Crystal & Space group & Case & expt. & Functional & Remark & Result \\
\hline
Ba2LaRuO6 & R-3, rhombohedral & - & - & TASK & - & net magnetic moment 0.30 μB/atom \\
InAl4PSb4 & R3m & - & - & LAK & - & calculated band gap 0.23 eV \\
MgLaCu2 & Fm-3m, cubic & - & - & PBEsol+U+SOC & - & density of states within about 0.2 eV of the Fermi level 0.809 states/eV per atom \\
Fe5RhPt2 & I4/mmm, tetragonal & under biaxial strain of +2% in the (001) plane, other dimensions fixed & - & PBEsol & - & net magnetic moment 1.88 μB/atom \\
CaInI3 & P2_1/m, monoclinic & - & - & rVV10 & - & calculated smallest direct gap 2.722 eV \\
MgCdY6Zn4 & P4/mmm, tetragonal & - & - & HSE12 & - & volume 24.4 Å³/atom \\
Zr3IrCo2 & P-3m1, trigonal & - & - & SevenNet-0 (machine-learned potential) & - & lowest optical phonon at the zone centre (negative if imaginary) -73.54 cm⁻¹ \\
Co3Pt2Cu & C2/m, monoclinic & -0.75% biaxial strain parallel to (001) & - & EAM (force field) & - & volume 12.1 Å³/atom \\
TaCo2 & Fd-3m, cubic & at the lattice parameters of PuCo2 & - & r2SCAN & - & density of states within about 0.2 eV of the Fermi level 1.125 states/eV per atom; spin polarisation near the Fermi level -6.02 %; largest spin moment on one atom 1.683 μB \\
ordered Hf0.2Ti0.8C & R-3m, rhombohedral & -3% axial strain in the [11-20] direction & - & PET-OMat-S (machine-learned potential) & - & energy relative to the unstrained cell 12.12 meV/atom; uniaxial stress, positive in tension -12.29 GPa \\
CuCd2InS4 & Cm & - & - & N12 & doubtful: the gap is so narrow that the bands may be inverted & mean electron effective mass 0.10 m_e \\
Hf2NbSnS8 & P2/m, monoclinic & +1% axial strain in the [001] direction & - & r2SCAN & - & density of states within about 0.4 eV of the Fermi level 0.263 states/eV per atom \\
CdPb4S3Se2 & I4/mmm, tetragonal & - & - & PET-OMAD-S (machine-learned potential) & - & elastic constant C44 3.36 GPa; Poisson's ratio (Hill average) 0.342; longitudinal speed of sound in a polycrystal 3.001 km/s; transverse speed of sound in a polycrystal 1.472 km/s; elastic Debye temperature 166.4 K \\
C4H6Cl10Si4 & P-1, triclinic & - & - & revTPSS & - & calculated band gap 5.51 eV \\
Mg2Fe2Ge2N & C2/m, monoclinic & - & - & PBEsol & - & mean distance from the Mg site to its 2 nearest neighbours 2.406 Å \\
ZrCuGe2 & P4/nmm & - & - & r2SCAN & - & lattice constant a 3.787 Å; lattice constant c 9.196 Å; density 7.558 g/cm³; mean distance to the nearest neighbour 2.601 Å \\
C7H8O2Se & P-1, triclinic & - & - & r2SCAN+D3(BJ) & - & formation energy -0.21 eV/atom \\
CaCrO3 & Pm-3m & - & CaCrO3 (orthorhombic GdFeO3-type perovskite, Pnma): ordered moment 1.38 μB (powder, for Cr, 1.8 K, zero-field muon spin rotation) & PBEsol & not the ground state & density of states within about 0.2 eV of the Fermi level 0.734 states/eV per atom; spin polarisation near the Fermi level 69.63 %; largest spin moment on one atom 1.168 μB \\
Pb4SrTe5 & R-3m, rhombohedral & -1.6% biaxial strain parallel to (0001) & - & LDA & - & calculated smallest direct gap 1.026 eV \\
KFeAlH6 & P312, trigonal & - & - & PBEsol & without LO-TO splitting & highest zone-center phonon frequency 1866 cm-1 \\
graphite (C) & P6_3/mmc, hexagonal & +4.5% shear deformation between [11-20] and [0001] & - & LDA & - & energy relative to the unstrained cell 0.295 meV/atom; shear stress 0.246 GPa \\
LaAu4Al3 & P4/mmm, tetragonal & - & - & r2SCAN & - & density 10.43 g/cm³; mean distance to the nearest neighbour 2.683 Å; lattice constant a 4.459 Å; lattice constant c 8.066 Å; mean distance from the Al site to its first shell of neighbours 2.614 Å \\
KLaAs & Imm2, orthorhombic & external pressure of 4 GPa & - & PBEsol & - & volume 27.5 Å³/atom \\
IrCo2PdSi4 & Pmmm, orthorhombic & - & - & r2SCAN & - & volume 12.1 Å³/atom \\
SnPt3S4Se4 & P3m1, trigonal & - & - & HSE06+D3(BJ) & - & calculated band gap 0.44 eV \\
ZrTiAs2Se2 & Imm2, orthorhombic & - & - & MS-B86bl & - & density of states within about 0.4 eV of the Fermi level 0.222 states/eV per atom \\
Sc4Sb2PSe & P4/mmm & - & - & r2SCAN & - & density 4.898 g/cm³; mean distance to the nearest neighbour 2.826 Å; lattice constant a 5.652 Å; lattice constant c 5.659 Å; mean distance from the Sb site to its 6 nearest neighbours 2.827 Å \\
Ag8Sn & I4/mmm & - & - & r2SCAN & - & volume 18.0 Å³/atom \\
LiCuGa2Se2S2 & C2 & - & - & PBEsol & - & mean electron effective mass 0.16 m_e \\
Zr2AgAuCd4 & Amm2 & on the lattice of Zr2AgAuZn4 & - & SOGGA & - & density of states within about 0.2 eV of the Fermi level 0.463 states/eV per atom \\
cubic CaSiO3 perovskite & Pm-3m, cubic & external pressure of 3 GPa & CaSiO3 (phase not stated) at ambient pressure: refractive index 1.63 (powder) & HSE06+BSE & - & refractive index at 589 nm with excitons 1.944 \\
CoNi4 & Immm, orthorhombic & - & - & r2SCAN & - & volume 10.5 Å³/atom \\